Calculated properties

Formula, Symmetry, System, experimental value, Functional, Result
Pt3Pd, I4/mmm, +1.5% biaxial strain in the (001) plane, -, r²SCAN, length of lattice vector a 3.997 Å; lattice parameter c 7.640 Å; D_calc 18.82 g/cm3; average distance from each atom to its closest neighbor 2.765 Å; shortest Pd–neighbor distance in the first coordination shell 2.765 Å; maximum first-shell Pd–neighbour separation r_max 2.827 Å
NaO3, Imm2, -, "a = 3.507 Å (powder X-ray diffraction, on the paper's own axes)", r²SCAN, length of lattice vector a 3.070 Å; unit cell dimension b 5.430 Å; lattice parameter c 5.915 Å; D_calc 2.391 g/cm3; average distance from each atom to its closest neighbor 1.599 Å; mean interatomic distance between sodium and its 6 nearest neighbouring atoms 2.382 Å
Hf2SnSe6, P-3m1, -, -, r2SCAN+D3(BJ), length of lattice vector a 3.774 Å; lattice parameter c 18.68 Å; D_calc 6.840 g/cm3; average distance from each atom to its closest neighbor 2.681 Å
In3GaPAs3, R3m, -, -, r²SCAN, length of lattice vector a 4.204 Å; lattice parameter c 41.40 Å; D_calc 5.266 g/cm3; average distance from each atom to its closest neighbor 2.551 Å
CuAgHgSnS4, I-4, +0.75% biaxial strain in the (001) plane, -, r²SCAN, length of lattice vector a 5.780 Å; lattice parameter c 11.02 Å; D_calc 5.582 g/cm3; average distance from each atom to its closest neighbor 2.381 Å; shortest Sn–neighbor distance in the first coordination shell 2.441 Å; maximum first-shell Sn–neighbour separation r_max 2.441 Å
MgBeGe2P4, I-4, -, -, HSE, length of lattice vector a 5.419 Å; lattice parameter c 10.71 Å; D_calc 3.195 g/cm3; average distance from each atom to its closest neighbor 2.277 Å; shortest P–neighbor distance in the first coordination shell 2.214 Å; maximum first-shell P–neighbour separation r_max 2.473 Å
Ni4AgAl5, P4/mmm, -, -, r²SCAN, length of lattice vector a 2.860 Å; lattice parameter c 15.42 Å; D_calc 6.286 g/cm3; average distance from each atom to its closest neighbor 2.507 Å
Ru2RhAl3, Cmmm, -, -, r²SCAN, length of lattice vector a 4.215 Å; unit cell dimension b 12.65 Å; lattice parameter c 2.976 Å; D_calc 8.078 g/cm3; average distance from each atom to its closest neighbor 2.571 Å
Fe2Co, I4/mmm, at 4 GPa, -, r²SCAN, length of lattice vector a 2.814 Å; lattice parameter c 8.556 Å; D_calc 8.366 g/cm3; average distance from each atom to its closest neighbor 2.432 Å; shortest Co–neighbor distance in the first coordination shell 2.432 Å; maximum first-shell Co–neighbour separation r_max 2.432 Å
Y2Ir3Ga, R-3m, -, -, GGA-PBEsol, length of lattice vector a 5.498 Å; lattice parameter c 12.03 Å; D_calc 13.04 g/cm3; average distance from each atom to its closest neighbor 2.690 Å; mean interatomic distance between yttrium and its 16 nearest neighbouring atoms 3.146 Å
orthorhombic perovskite KNbO3, -, -, "a = 4.007 Å (perovskite, on the paper's own axes), density 4.59 g/cm³ (298 K)", r²SCAN, length of lattice vector a 3.966 Å; unit cell dimension b 5.715 Å; lattice parameter c 5.741 Å; D_calc 4.594 g/cm3; average distance from each atom to its closest neighbor 2.071 Å; shortest O–neighbor distance in the first coordination shell 1.873 Å
TiTe2, R-3m, -, TiTe2 (P-3m1): density 6.24 g/cm³, r2SCAN+D3(BJ), length of lattice vector a 3.755 Å; lattice parameter c 20.63 Å; D_calc 5.995 g/cm3; average distance from each atom to its closest neighbor 2.763 Å
K2MgGeSe4, I-42m, under biaxial strain of +2.4% in the (110) plane, -, r²SCAN, length of lattice vector a 8.103 Å; lattice parameter c 6.836 Å; D_calc 3.636 g/cm3; average distance from each atom to its closest neighbor 2.669 Å; shortest Mg–neighbor distance in the first coordination shell 2.640 Å; maximum first-shell Mg–neighbour separation r_max 2.643 Å
rhombohedral GeTe, -, under biaxial strain of +1% in the (0001) plane, "unstrained GeTe (R3m): a = 4.16, c = 10.677 Å (powder XRD), density 6.19 g/cm³ (298 K)", r²SCAN, length of lattice vector a 4.229 Å; lattice parameter c 10.94 Å; D_calc 5.888 g/cm3; average distance from each atom to its closest neighbor 2.829 Å; shortest Te–neighbor distance in the first coordination shell 2.829 Å; maximum first-shell Te–neighbour separation r_max 3.298 Å
Ca4HfGe3O12, P-1, -, -, GGA-PBEsol, length of lattice vector a 5.338 Å; unit cell dimension b 5.413 Å; lattice parameter c 7.597 Å; D_calc 5.664 g/cm3; average distance from each atom to its closest neighbor 1.987 Å
BaAg2SiSe4, I-42m, under biaxial strain of +1% in the (001) plane, "unstrained BaAg2SiSe4 (tetragonal, I-42m): a = 7.066, c = 8.233 Å, density 5.631 g/cm³ (calculated from X-ray cell)", HSE, length of lattice vector a 7.169 Å; lattice parameter c 8.303 Å; D_calc 5.424 g/cm3; average distance from each atom to its closest neighbor 2.537 Å; shortest Ba–neighbor distance in the first coordination shell 3.431 Å; maximum first-shell Ba–neighbour separation r_max 3.435 Å